First-principles data

According to PBE, trigonal LuLaO$_{3}$ (P3m1, trigonal) (under biaxial strain of +1.2% in the (0001) plane) has a unit-cell edge length a of 3.809 Å, a c-axis length of 5.917 Å, a crystal density of 8.081 g/cm^3, an avg. NN distance r$_{NN}$ of 2.282 Å, a smallest first-neighbour distance of lanthanum of 2.365 Å and a d$_{max}$ from La to its first coordination shell of 2.667 Å.
According to r2SCAN, orthorhombic PtIr$_{7}$ (Cmmm, orthorhombic) (under biaxial strain of -1.2% in the (010) plane) has a unit-cell edge length a of 5.395 Å, a lattice parameter b of 7.810 Å, a c-axis length of 5.399 Å, a crystal density of 22.49 g/cm^3, an avg. NN distance r$_{NN}$ of 2.685 Å and a smallest first-neighbour distance of platinum of 2.698 Å.
At the r2SCAN level, monoclinic Zn$_{2}$CdSeTe$_{2}$ (Cm, monoclinic) (under biaxial strain of -1.2% in the (010) plane) shows a unit-cell edge length a of 14.16 Å, a lattice parameter b of 4.345 Å, a c-axis length of 6.039 Å, a crystal density of 5.687 g/cm^3, an avg. NN distance r$_{NN}$ of 2.548 Å and a smallest first-neighbour distance of selenium of 2.440 Å.
At the r2SCAN level, rutile SnO$_{2}$ (under biaxial strain of +0.8% in the (001) plane) shows a unit-cell edge length a of 4.798 Å, a c-axis length of 3.184 Å, a crystal density of 6.830 g/cm^3, an avg. NN distance r$_{NN}$ of 2.066 Å, a smallest first-neighbour distance of tin of 2.066 Å and a d$_{max}$ from Sn to its first coordination shell of 2.076 Å. As measured, unstrained SnO2 (cassiterite, P42/mnm) has a density of 6.99 g/cm³ (gem-quality mineral). As measured, unstrained SnO2 (rutile, P42/mnm) has a = 4.74, c = 3.188 Å.
According to r2SCAN, rhombohedral Ni$_{3}$TeO$_{6}$ (R3, rhombohedral) has a unit-cell edge length a of 5.096 Å, a c-axis length of 13.77 Å, a crystal density of 6.430 g/cm^3, an avg. NN distance r$_{NN}$ of 1.968 Å, a smallest first-neighbour distance of tellurium of 1.927 Å and a d$_{max}$ from Te to its first coordination shell of 1.971 Å. In the lab, it shows a = 5.106, c = 13.762 Å (295 K, X-ray powder diffraction).
According to PBE+D3(BJ), orthorhombic GaAuH$_{4}$ (Cmmm, orthorhombic) has a unit-cell edge length a of 5.488 Å, a lattice parameter b of 6.915 Å, a c-axis length of 3.434 Å, a crystal density of 6.899 g/cm^3 and an avg. NN distance r$_{NN}$ of 1.610 Å.
According to PBEsol, trigonal VTiBa$_{2}$S$_{6}$ (P-3m1, trigonal) has a unit-cell edge length a of 6.669 Å, a c-axis length of 5.576 Å, a crystal density of 4.375 g/cm^3 and an avg. NN distance r$_{NN}$ of 2.559 Å.
At the PBE+D3(BJ) level, monoclinic ReMoS$_{4}$ (Cm, monoclinic) (under biaxial strain of +1% in the (100) plane) shows a unit-cell edge length a of 12.06 Å, a lattice parameter b of 3.150 Å, a c-axis length of 5.515 Å, a crystal density of 6.582 g/cm^3, an avg. NN distance r$_{NN}$ of 2.388 Å and a smallest first-neighbour distance of molybdenum of 2.399 Å.
At the LDA level, orthorhombic VMnO$_{4}$ (Cmcm, orthorhombic) shows a unit-cell edge length a of 5.484 Å, a lattice parameter b of 8.149 Å, a c-axis length of 5.640 Å, a crystal density of 4.476 g/cm^3, an avg. NN distance r$_{NN}$ of 1.740 Å and a smallest first-neighbour distance of manganese of 1.853 Å.
At the PBEsol level, orthorhombic Al$_{4}$Bi$_{2}$O$_{9}$ (Pbam, orthorhombic) (under biaxial strain of +2% in the (001) plane) shows a unit-cell edge length a of 7.845 Å, a lattice parameter b of 8.312 Å, a c-axis length of 5.656 Å, a crystal density of 6.032 g/cm^3, an avg. NN distance r$_{NN}$ of 1.864 Å and a smallest first-neighbour distance of oxygen of 1.755 Å. As measured, Al4Bi2O9 (Pbam) has a = 7.712, b = 8.112, c = 5.708 Å (diffraction, on the paper's own axes). As measured, unstrained Al4Bi2O9 (Pbam) has a density of 6220 kg/m³.
At the PBE+D3(BJ) level, W2S3Se (Cm) (-1% biaxial strain in the (100) plane) shows a unit-cell edge length a of 12.48 Å, a lattice parameter b of 3.156 Å, a c-axis length of 5.460 Å, a crystal density of 8.473 g/cm^3, an avg. NN distance r$_{NN}$ of 2.421 Å and a smallest first-neighbour distance of sulfur of 2.398 Å.
According to LDA, 24R-SiC (R3m) (at 3 GPa) has a unit-cell edge length a of 3.054 Å, a c-axis length of 59.92 Å, a crystal density of 3.301 g/cm^3, an avg. NN distance r$_{NN}$ of 1.870 Å, a smallest first-neighbour distance of carbon of 1.869 Å and a d$_{max}$ from C to its first coordination shell of 1.878 Å. As measured, SiC (21R, R3m) at ambient pressure has a = 3.073, c = 52.78 Å (300 K). As measured, SiC (α (6H), P63mc) at ambient pressure has a density of 3.2 g/cm³.